Simulation summary

Within DFT-PBE, MnFeNi6 (space group P4/mmm) is found to have a density of states within about 0.2 eV of the Fermi level of 0.722 states/eV per atom, a spin polarisation near the Fermi level of -42.08 % and a largest spin moment on one atom of 3.358 μB.

Within DFT-PBE, CoNi3Si8 (space group R-3m) (strained +1.12% in shear between [1-100] and [11-20]) is found to have a density of states within about 0.4 eV of the Fermi level of 0.233 states/eV per atom, an energy relative to the unstrained cell of 0.354 meV/atom and a shear stress of 0.795 GPa.

Within DFT-PBE, L12 Ni3Fe (space group Pm-3m) (-1% (001) biaxial strain) is found to have a net magnetic moment of 1.21 μB/atom. When unstrained Fe0.25Ni0.75 (Pm-3m) is measured, the saturation moment per atom is 1.22 μB (single crystal, 300 K, atomically ordered, volume magnetization).

Within MACE-MPA-0 (machine-learned potential), Mg2HgZnO4 (space group P4mm) is found to have a formation energy of -1.75 eV/atom.

Within SevenNet-l3i5 (machine-learned potential), LaYAl2Se6 (space group R32) (remark: without LO-TO splitting) is found to have a highest zone-center phonon frequency of 284 cm-1.

Mg4TiSiO8 (space group F-43m) was studied in MACE-MPA-0+D3(BJ) (machine-learned potential) (remark: without LO-TO splitting), where its highest zone-center phonon frequency equals 805 cm-1.

Sn2GeSiO8 (space group Pm) (+0.75% biaxial strain in the (001) plane) was studied in DFT (LDA), where its calculated smallest direct gap equals 1.363 eV.

Within DFT-PBEsol, CdInGe (space group F-43m) is found to have a formation energy of 0.15 eV/atom.

Within DFT-PBEsol, Fe2P-type BaCl2 (-2% axial strain in the [0001] direction) is found to have an energy relative to the unstrained cell of 1.519 meV/atom and a uniaxial stress, positive in tension of -0.793 GPa.

Al3Ga2P3As2 (space group R3m) was studied in DFT-PBEsol, where its volume equals 21.3 Å³/atom.

HfZr7N8 (space group C2/m) (-1.5% biaxial strain in the (001) plane) was studied in DFT-PBE, where its density of states within about 0.4 eV of the Fermi level equals 0.303 states/eV per atom.

Within PBE+U, Ag4V2O7 (space group P-3m1) is found to have a net magnetic moment of 0.00 μB/atom.

Within DFT-PBEsol, Cu4In3GaO8 (space group P2/m) (remark: doubtful) is found to have a hole mass (harmonic mean over directions) of 2.732 m_e.

MgSc2S4 thiospinel was studied in DFT-PBE, where its mean electron effective mass equals 0.53 m_e.

Li2SrTa2O7 (space group I4/mmm) (+1.2% biaxial strain in the (001) plane) was studied in SevenNet-l3i5 (machine-learned potential), where its energy relative to the unstrained cell equals 3.676 meV/atom and its mean in-plane stress, positive in tension equals 3.958 GPa.

Within DFT-PBE, GdPt2AgZn2 (space group Imm2) is found to have a volume of 17.6 Å³/atom.

A 2D sheet of Sn3GeSe4 was studied in HSE06@PBE (remark: doubtful), where its electron affinity equals 3.35 eV.

Pb2HfTiO6 (space group P4/mmm) was studied in DFT-HSE06, where its calculated smallest direct gap equals 2.817 eV.

Ta3CS2 (space group Amm2) was studied in MACE-MPA-0 (machine-learned potential) (remark: doubtful: it relaxed to a cell whose proportions differ from the given one's by over 8%), where its formation energy equals -0.39 eV/atom.

K4I3Cl (space group Pm-3m) was studied in PET-MAD-S 1.6+D3(BJ) (machine-learned potential), where its shear modulus (Hill average) equals 8.26 GPa, its Young's modulus (Hill average) equals 20.79 GPa, its elastic constant C11 equals 37.51 GPa, its elastic constant C12 equals 2.71 GPa, its elastic constant C44 equals 4.76 GPa and its Poisson's ratio (Hill average) equals 0.258.

Ni3Sn2Sb2 (space group C2/m) (+2% (001) biaxial strain) was studied in DFT-PBE, where its density of states within about 0.2 eV of the Fermi level equals 0.469 states/eV per atom, its energy relative to the unstrained cell equals 6.839 meV/atom and its mean in-plane stress, positive in tension equals 2.801 GPa.

Within Tersoff (force field), SiGe (space group R-3m) (-1.5% (11-20) biaxial strain) is found to have a lowest optical phonon at the zone centre (negative if imaginary) of 122.3 cm⁻¹.

Ga4PAs3 (space group Amm2) was studied in PBEsol0, where its calculated smallest direct gap equals 1.726 eV. Experimentally, Ga4PAs3 (alloy, F-43m) has a band gap of 1.72 eV (film, photoluminescence).

Within DFT-PBEsol, B1 YN is found to have a volume of 14.3 Å³/atom. In experiments on YN (Fm-3m), the volume is 14.65 Å³/atom (diffraction).

Within PET-OMAD-S (machine-learned potential), ScTaC2 (space group R-3m) (+0.8% (0001) biaxial strain) (remark: without LO-TO splitting) is found to have a highest zone-center phonon frequency of 709 cm-1.

Within DFT-PBE, WRuIr2O8 (space group Cmmm) (-1% biaxial strain in the (010) plane) is found to have a volume of 11.0 Å³/atom.

PbGe7 (space group Pmm2) was studied in DFT-PBE, where its density equals 5.703 g/cm³, its mean distance to the nearest neighbour equals 2.532 Å, its lattice constant a equals 4.161 Å, its lattice constant b equals 8.401 Å, its lattice constant c equals 5.960 Å and its mean distance from the Pb site to its 4 nearest neighbours equals 2.726 Å.

Within DFT-PBE, Fe3Ge (space group Pm-3m) is found to have a density of states within about 0.2 eV of the Fermi level of 0.703 states/eV per atom, a mean Fermi velocity of 2.448 10⁵ m/s, a spin polarisation near the Fermi level of -61.36 % and a largest spin moment on one atom of 2.167 μB. When Fe3Ge (Pm-3m) is measured, the ordered moment is 2.2 μB (for Fe, by magnetisation measurements).

Pt2GeSi (space group P21/m) (-1.5% (010) biaxial strain) was studied in SevenNet-0 (machine-learned potential), where its energy relative to the unstrained cell equals 1.807 meV/atom and its mean in-plane stress, positive in tension equals -1.186 GPa.

MgSnO2 (space group Amm2) was studied in PBE+D3(BJ), where its lattice constant a equals 3.123 Å, its lattice constant b equals 3.205 Å, its lattice constant c equals 10.86 Å, its density equals 5.349 g/cm³ and its mean distance to the nearest neighbour equals 2.108 Å.

Within SevenNet-l3i5 (machine-learned potential), GeC3O8 (space group C2) is found to have a shear modulus (Hill average) of 64.97 GPa, a Young's modulus (Hill average) of 154.5 GPa, a Poisson's ratio (Hill average) of 0.189, a longitudinal speed of sound in a polycrystal of 6.966 km/s, a transverse speed of sound in a polycrystal of 4.315 km/s and an elastic Debye temperature of 671.6 K.

Ca2OBr2 (space group Cmmm) was studied in DFT-PBE, where its density equals 3.522 g/cm³, its mean distance to the nearest neighbour equals 2.615 Å, its lattice constant a equals 5.701 Å, its lattice constant b equals 12.37 Å, its lattice constant c equals 3.423 Å and its mean distance from the Ca site to its 2 nearest neighbours equals 2.304 Å.